Simulation summary

compound & space group & case & functional & result & experimental value \\
\hline
V3Nb2Al & P4/mmm & - & DFT-HSE06 & formation enthalpy -0.1 eV atom⁻¹ & - \\
AlKTe2 & P42/m, no. 84 & (001)-plane biaxial strain: +3% & WC & calculated min. direct gap 2.576 eV & - \\
BiSnCu2Au2 & Cmmm, no. 65 & - & PET-OMat-S (machine-learned potential) & formation enthalpy -0.1 eV atom⁻¹ & - \\
RuSrTeO6 & P-31c, no. 163 & - & PBEsol+DMFT & highest long-lived on-site d-electron moment in the paramagnetic (PM) phase 1.733 μB; maximum equal-time d-shell moment 2.087 μB & - \\
Sr2SiCN4 & C2/m, no. 12 & -2.4% (001) biaxial strain, out-of-plane dimension fixed & DFT-PBEsol & reciprocal of the direction-averaged inverse hole effective mass 1.100 m0; total energy per atom referenced to zero strain 10.58 meV atom⁻¹; direction-averaged in-plane stress σ_ip (positive for tension) -4.001 GPa & - \\
ordered CuGaSeTe0.5S0.5 & P1, no. 1 & - & DFT-r2SCAN & reciprocal of the direction-averaged inverse hole effective mass 0.261 m0 & - \\
FeCo2Ni2 & R3m & +0.75% biaxial strain in the (0001) plane & DFT-PBEsol & DOS near E_F (about ±0.2 eV) 1.184 states/eV per atom; DOS spin polarization near E_F -66.63 %; largest single-site spin moment (m_max) 2.427 μB; total energy per atom referenced to zero strain 1.497 meV atom⁻¹; direction-averaged in-plane stress σ_ip (positive for tension) 3.062 GPa & - \\
Sn2H2Cl4 & P21/c & at 1.5 GPa & TM & calculated min. direct gap 3.373 eV & - \\
Si & Pm-3m & - & DFT-PBEsol & calculated bandgap 0.0 eV & Si (phase not stated): band gap = 1.17 eV (near 0 K) \\
cubic perovskite NpBaO3 & - & - & SevenNet-l3i5 (machine-learned potential) & G_VRH 49.23 GPa; Hill Young's modulus E_H 129.8 GPa; elastic modulus C11 196.2 GPa; elastic modulus C12 80.44 GPa; elastic modulus C44 44.17 GPa; polycrystalline Poisson's ratio ν (Hill average) 0.318 & - \\
HfSrSb2O8 & P-3, no. 147 & fixed SrHfP2O8 cell & DFT-PBEsol & mean nearest-neighbour distance 1.957 angstrom; average distance from the Sb site to its 4 nearest neighbors 1.876 angstrom & - \\
C8H12N4 & P-1, no. 2 & at 0.5 GPa & HSE06+D3(BJ) & atomic volume 9 Å³/atom & C8H12N4 (P-1) at ambient pressure: volume = 9.86 Å³/atom (183 K, diffraction) \\